{"compound": "NaRhSe2", "space_group": "R-3m", "method": "DFT (PBEsol)", "V/N [Å^3/atom]": 20.1}
{"compound": "NaLiC2N2", "space_group": "Pmc21", "method": "r2SCAN meta-GGA", "V/N [Å^3/atom]": 21.3}
{"compound": "Sr2CaAs2O8", "space_group": "R-3m", "method": "MACE-MPA-0 (machine-learned potential)", "V/N [Å^3/atom]": 14.1}
{"compound": "Ti3Mo3Al2", "space_group": "R32", "method": "SevenNet-0 (machine-learned potential)", "V/N [Å^3/atom]": 15.8}
{"compound": "Al3CuAg4", "space_group": "#10", "method": "DFT (PBEsol)", "V/N [Å^3/atom]": 15.5}
{"compound": "CrNa2O4", "space_group": "#121", "method": "HSE06 hybrid DFT", "V/N [Å^3/atom]": 17.7, "experiment": "CrNa2O4 (Cmcm): volume 13.84 Å³/atom (diffraction)"}
{"compound": "ordered Sn0.8Ge0.2Se2", "space_group": "#12", "method": "r2SCAN+D3(BJ)-ATM", "V/N [Å^3/atom]": 25.9}
{"compound": "RuUB4", "space_group": "#65", "method": "r2SCAN meta-GGA", "V/N [Å^3/atom]": 10.0}